At the MACE-MPA-0+D3(BJ) (machine-learned potential) level, MgZn<sub>5</sub>O<sub>6</sub> (R3) shows a volume of 12.1 Å³/atom.
According to r²SCAN, W3TeO12 (Cm) (at 5 GPa) has a volume of 13.4 Å³/atom.
At the GGA-PBE level, TiNbCuRuAl4 (P-4m2) (+3% uniaxial strain along [100]) shows a density of states within about 0.4 eV of the Fermi level of 0.650 states/eV per atom, an energy relative to the unstrained cell of 4.563 meV/atom and a uniaxial stress, positive in tension of 3.341 GPa.
According to SevenNet-0 (machine-learned potential), zinc indate (ZnIn<sub>2</sub>O<sub>4</sub>) (Pnma) (at 4.5 gigapascals) has a volume of 12.9 Å³/atom.
According to GGA-PBEsol, Mg<sub>5</sub>Cu<sub>2</sub>O<sub>7</sub> (C2/m) has a density of states within about 0.4 eV of the Fermi level of 0.281 states/eV per atom, a spin polarisation near the Fermi level of -26.97 % and a largest spin moment on one atom of 0.376 μB.
According to GGA-PBE, Al<sub>3</sub>PAsSb (P3m1) has a hole mass (harmonic mean over directions) of 0.252 m_e.
According to revTPSS, ScAg<sub>2</sub> (I4/mmm) has a density of states within about 0.2 eV of the Fermi level of 0.394 states/eV per atom and a mean Fermi velocity of 5.257 10⁵ m/s.
At the DFT-LDA level, CuAlH4 (Cmmm) shows a density of states within about 0.2 eV of the Fermi level of 0.021 states/eV per atom.
At the GGA-PBEsol level, Al<sub>3</sub>Ag (Pm-3m) (constrained to the Pt<sub>3</sub>Ag lattice) shows a bulk modulus of 126 GPa.
According to rev-vdW-DF2, PbSnCTe (R3m) (uniaxial strain ∥ [11-20]: +2%) (remark: doubtful) has an energy relative to the unstrained cell of 1.576 meV/atom.
At the RPBE level, PdNiAg2 (Pmmm) shows a largest spin moment on one atom of 0.458 μB.
According to PET-OMat-S (machine-learned potential), RuGe (P6<sub>3</sub>/mmc) (starting prototype: wurtzite) has a formation energy of 0.26 eV/atom.
According to PET-OMat-S (machine-learned potential), ordered CdS<sub>0.2</sub>Te<sub>0.8</sub> (I4/mmm) has a volume of 27.6 Å³/atom.
According to GGA-PBEsol, LiAgSe (P4/nmm) (+2% (001) biaxial strain) has a lattice constant a of 4.062 Å, a lattice constant c of 6.409 Å, a density of 6.085 g/cm³, a mean distance to the nearest neighbour of 2.595 Å, a shortest distance from Ag to its first shell of neighbours of 2.664 Å and a longest distance from Ag to its first shell of neighbours of 2.985 Å.
According to PET-OMat-S (machine-learned potential), Al<sub>5</sub>InN<sub>4</sub>As<sub>2</sub> (Cm) has a formation energy of -0.56 eV/atom.
At the r²SCAN+rVV10 level, wurtzite mercuric selenide shows a volume of 29.3 Å³/atom. As measured, HgSe (F-43m) has a volume of 27.98 Å³/atom (diffraction).
At the GGA-PBEsol level, LaNiO<sub>3</sub> (R-3c) shows a density of states within about 0.2 eV of the Fermi level of 0.374 states/eV per atom.
At the DFT-LDA level, CdSnP2 (R3m) shows a theoretical band gap of 0.00 eV. In experiments on CdSnP2 (chalcopyrite, I-42d), the band gap is 1.17 eV (298 K, direct).
At the GGA-PBE level, KNaSbNbO<sub>6</sub> (F-43m) (+1.5% (110) biaxial strain) shows a static dielectric constant of 44.6.
At the PET-OMat-S (machine-learned potential) level, ordered In<sub>0.5</sub>Ga<sub>0.5</sub>Sb (P3m1) shows a formation energy of -0.10 eV/atom.
According to rigid-ion Morse (force field), ordered Mg<sub>0.5</sub>Zn<sub>0.5</sub>O (P3m1) (50% unlike-species pairs, P3m1 ordering) has a volume of 11.8 Å³/atom.
According to GGA-PBE, CoPdSi<sub>2</sub> (P2<sub>1</sub>) has a formation energy of -0.41 eV/atom.
At the r²SCAN level, Ru<sub>4</sub>HfTiSi<sub>4</sub> (P4/mmm) shows a density of 8.133 g/cm³, a mean distance to the nearest neighbour of 2.468 Å, a lattice constant a of 4.063 Å, a lattice constant c of 9.187 Å and a mean distance from the Ti site to its 18 nearest neighbours of 3.115 Å.
At the GGA-PBEsol level, TiZrO4 (Cmmm) shows an energy relative to the R-3m structure of -89.57 meV/atom.
At the PET-OMat-S (machine-learned potential) level, HfTi2CN2 (P3m1) shows a shear modulus (Hill average) of 163.3 GPa, a Young's modulus (Hill average) of 402.9 GPa, an elastic constant C11 of 465.8 GPa, an elastic constant C12 of 141.7 GPa, an elastic constant C13 of 150.6 GPa and an elastic constant C33 of 451.6 GPa.
According to GGA-PBEsol, MnPt2Ni9 (P4/mmm) has a density of 11.82 g/cm³, a mean distance to the nearest neighbour of 2.503 Å, a lattice constant a of 3.570 Å, a lattice constant c of 10.73 Å and a mean distance from the Mn site to its 12 nearest neighbours of 2.496 Å.
According to PBE+D3(BJ), SbVBr<sub>8</sub> (P2) (-3% (010) biaxial strain) has a longest distance from V to its first shell of neighbours of 2.609 Å and a strain normal to the (010) plane of 2.642 %.
At the r²SCAN level, carbon dioxide (CO<sub>2</sub>) (P6<sub>4</sub>22) shows a volume of 8.1 Å³/atom. Experimentally, CO2 (Pa-3) has a volume of 14.82 Å³/atom (150 K, diffraction).
According to PBE+U, Li5Fe2Ni3O10 (P-1) has a net magnetic moment of 0.65 μB/atom.
According to DFT-LDA, CoNi<sub>3</sub>Si<sub>8</sub> (Cmmm) (+1% (001) biaxial strain) has a density of states within about 0.4 eV of the Fermi level of 0.208 states/eV per atom.
According to PBE+D3, Ga<sub>6</sub>N<sub>5</sub>P (P-6m2) has a theoretical smallest direct gap of 0.257 eV.
According to GGA-PBEsol, cubic silver tantalate (+4.5% (001) biaxial strain) has a hole mass (harmonic mean over directions) of 1.558 m_e, an energy relative to the unstrained cell of 68.64 meV/atom and a mean in-plane stress, positive in tension of 18.06 GPa.